With GGA-PBEsol, we obtain for GeHfPd (F-43m) a formation energy of -0.8 eV/atom.

Experimentally, Cr3Pt (Pm-3n) has a volume of 13.08 Å³/atom (diffraction). With GGA-PBEsol, we obtain for A15 Cr3Pt (Pm-3n) a volume of 12 Å³/atom.

With WC, we obtain for InMgPt2 (Cmcm) a formation energy of -0.7 eV/atom.

With LDA, we obtain for Ga4Se3Te3 (P1) (external pressure of 6 GPa) a theoretical smallest direct gap of 0.887 eV.

With PBEsol+SOC, we obtain for CrMn2Ru (Fm-3m) (on the lattice of CrMn2Ni) (remark: doubtful) a theoretical band gap of 0.0 eV.

Calculations on CsVTe2 (C2/c) with vdW-DF-cx yield a density of states within about 0.2 eV of the Fermi level of 0.816 states/eV per atom, a spin polarisation near the Fermi level of 96.79 % and a largest spin moment on one atom of 1.969 μB.

Calculations on CaF6Mn (R-3m) with PET-OMat-S (machine-learned potential) (remark: doubtful: the cell is unstable against strain in DFT) yield an elastic constant C11 of 12.56 GPa, an elastic constant C12 of 92.39 GPa, an elastic constant C13 of 50.59 GPa, an elastic constant C33 of 136.4 GPa and an elastic constant C44 of 9.15 GPa.

Calculations on OSn4 (Pm-3m) with MACE-MPA-0 (machine-learned potential) yield a volume of 23 Å³/atom.

With r²SCAN, we obtain for In2KSe4Ta (I-42m) a hole mass (harmonic mean over directions) of 0.523 m_e and a highest zone-centre vibration of the computed cell of 275.6 cm⁻¹.

Calculations on MgSiZr2 (P4/mmm) with SG4 yield a density of states within about 0.2 eV of the Fermi level of 0.867 states/eV per atom and a mean Fermi velocity of 3.669 10⁵ m/s.

With GGA-PBEsol, we obtain for Sr3Ca3SnS8 (R-3m) (+1.5% uniaxial strain along [11-20]) a lowest optical phonon at the zone centre (negative if imaginary) of 72.36 cm⁻¹.

With LDA, we obtain for MgRhSc2 (P4mm) (external pressure of 6 GPa) a theoretical band gap of 0.0 eV.

With GGA-PBEsol, we obtain for Ag2AlInO4 (P-3m1) a bulk modulus of 142 GPa.

Calculations on CdPb3Se2Te2 (R3m) with HSE yield a theoretical smallest direct gap of 1.687 eV and a hole mass (harmonic mean over directions) of 0.500 m_e.

As measured, unstrained CuAlSe2 (chalcopyrite, I-42d) has a band gap of 2.7 eV (298 K). With HSE, we obtain for chalcopyrite CuAlSe2 (I-42d) (+2.25% uniaxial strain along [110]) a theoretical band gap of 2.2 eV.

With PET-OMat-S (machine-learned potential), we obtain for lead diselenide (Pnnm) a formation energy of -0.3 eV/atom.

Experiment gives N2 (Pa-3) an optical gap of 8.5 eV (film, 6 K, VUV absorption). With DD-RSH-CAM, we obtain for γ-nitrogen (N) (external pressure of 3 GPa) a theoretical band gap of 12.8 eV.

Experiment gives Sc2O3 (body-centred cubic, Ia-3) a density of 3.864 g/cm³. Calculations on scandia (P6_3/mmc) with HSE yield a density of 3.752 g/cm³, a mean distance to the nearest neighbour of 2.059 Å, a lattice constant a of 3.402 Å, a lattice constant c of 12.18 Å and a mean distance from the Sc site to its first shell of neighbours of 2.107 Å.

With GGA-PBEsol, we obtain for Ba3SSe2 (P-3m1) a long-wavelength refractive index (mean over directions) of 2.311 and a birefringence (extraordinary less ordinary index) of -0.002.

With r²SCAN, we obtain for B19 PdTi (Pmma) (remark: without LO-TO splitting) a highest zone-center phonon frequency of 244 cm-1.

Calculations on KNaSnPbBr6 (R3) with LAK yield a hole mass (harmonic mean over directions) of 0.541 m_e.

With HSE06+D3, we obtain for Br3Te (Cm) a lowest optical phonon at the zone centre (negative if imaginary) of 21.61 cm⁻¹.

Calculations on Cl6LuSb (C2) with rVV10 (remark: without LO-TO splitting) yield a highest zone-center phonon frequency of 255 cm-1.

With rev-vdW-DF2, we obtain for Ti5Pt3 (P-4m2) a density of states within about 0.2 eV of the Fermi level of 0.764 states/eV per atom.